Simulation summary

[GGA-PBEsol] ordered Sn₀.₅Si₀.₅O₂ (space group Cmmm), biaxial ε∥ = +1.5%, (001) plane: volume = 10.2 Å³/atom
[PET-MAD-S 1.6 (machine-learned potential)] LuGaN2 (space group R-3m): volume = 11.3 Å³/atom
[LDA] La₃ScO₆ (space group P3m1): volume = 14.4 Å³/atom
[PBE+U] Sr₃Co₂O₅F₂ (space group I4/mmm): volume = 13.3 Å³/atom
[PET-MAD-S 1.6 (machine-learned potential)] hafnium monosilicide (space group Cmcm): volume = 17.6 Å³/atom; vs measured: HfSi (Pnma): volume 16.97 Å³/atom (diffraction)
[r²SCAN] Ge₂Si (space group Fm-3m): volume = 19.3 Å³/atom
[LDA] cubic perovskite cesium tin tribromide, biaxial ε∥ = +0.5%, (110) plane: volume = 37.5 Å³/atom
[MACE-MPA-0 (machine-learned potential)] orthorhombic dimolybdenum carbide, biaxial ε∥ = +1%, (001) plane: volume = 12.5 Å³/atom
[GGA-PBE] ordered Ta₀.₅Nb₀.₅ (space group P2₁/m): volume = 18.2 Å³/atom
[PET-OMat-S (machine-learned potential)] CuBiOTe (space group P4/nmm), biaxial ε∥ = +1%, (100) plane: volume = 20.2 Å³/atom
[PET-MAD-S 1.6 (machine-learned potential)] VCrH (space group Cm), biaxial ε∥ = +4.5%, (001) plane: volume = 9.3 Å³/atom
[optB88-vdW] PbSnCSe (space group R3m), at a pressure of 2 GPa: volume = 27.0 Å³/atom